VRe3C (vanadium rhenium carbide) (P63/mmc) by r²SCAN => ΔEf -0.17 eV per atom
LiHCl2 (P-421m) by optB86b-vdW => theoretical density 1.81 g cm⁻³, energy above the convex hull of competing phases 39 meV atom⁻¹
(H3O)UO2(PO4)·3H2O (P21) by r²SCAN+rVV10 => total magnetic moment per atom 0.00 μ_B/atom
NaIn2AlF6 (sodium indium aluminum fluoride) (Fm-3m) by r²SCAN => V/N 14.3 Å³/atom
Sc5Re2O12 (scandium rhenium oxide) (C2/m) by GGA-PBE => V/N 11.6 Å³/atom
Li4HgAs2 (lithium mercury arsenide) (C2/m) by r²SCAN => total magnetic moment per atom 0.00 μ_B/atom
LaCuSi (lanthanum copper silicide) (P63/mmc) by r²SCAN => bulk modulus 87 GPa
V4Co2Ni3Si3 (Amm2) by r²SCAN => ΔEf -0.47 eV per atom
Bi2O2Se (I4/mmm) by r²SCAN+rVV10 => ΔEf -1.11 eV per atom [lab value: formation enthalpy = -437.7 kJ/mol (298 K, temperature dependence of measured decomposition pressure)]
KThTa2N5 (potassium thorium tantalum nitride) (P4/mmm) by r²SCAN => theoretical density 9.15 g cm⁻³, energy above the convex hull of competing phases -2 meV atom⁻¹, cohesion energy 6.63 eV per atom
Mo3HSI3 (C2/m) by r²SCAN => theoretical density 6.04 g cm⁻³, energy above the convex hull of competing phases 66 meV atom⁻¹, cohesion energy 3.66 eV per atom
YMn3O6 (Pban) by r²SCAN => total magnetic moment per atom 0.40 μ_B/atom